Calculated properties

LDA run on ordered W₀.₅Mo₀.₅Se₂ in P6̄m2, antimony incorporated on the selenium sublattice (next to 3 W), 1 in 16 finished: calculated largest energy gap near the Fermi level = 0.786 eV, calculated E_gap (HOMO-LUMO) = 0.000 eV [measured: W0.5Mo0.5Se2 (monolayer, P63/mmc): optical gap = 1.57 eV (monolayer, 300 K, photoluminescence)]
PBE run on tantalum oxide (Ta₂O₅) in Cmmm, phosphorus incorporated on the oxygen sublattice (site 1 of 3), 10% P (remark: doubtful) finished: total spin moment per cell = 0.150 Bohr magnetons, maximum spin magnetic moment on a single atom = 0.017 Bohr magnetons
PBEsol run on (110) intermetallic Fe₂CoNi surface in Pmmm, 6.1 Å film finished: mean density of states in a window of roughly ±0.2 eV centred on E_F = 1.119 states/eV per atom, spin polarization near E_F = -63.88 %, maximum spin magnetic moment on a single atom = 2.703 Bohr magnetons
PBE+D3(BJ) run on PbGeSi4N8 in Pm (remark: doubtful: it includes the strain energy of another functional's geometry) finished: enthalpy of mixing ΔH_mix from the Pm end members GeSi₂N₄ and PbSi₂N₄ = 36.29 meV per atom
PBE run on B₂CSe in R3m, atomically thin sheet, 1 layer (remark: doubtful) finished: ionisation energy = 3.8 eV
optB88-vdW run on Ga2NP in P3m1, (11-20) surface, 7.1 Å film finished: E_vac − E_CBM = 4.6 eV
PET-OMAD-S (machine-learned potential) run on Hf3CN2 in P-3m1 finished: formation energy = -1.7 eV/atom
LDA run on AlBP₂ in P4̄m2 finished: calculated VBM–CBM gap = 0.5 eV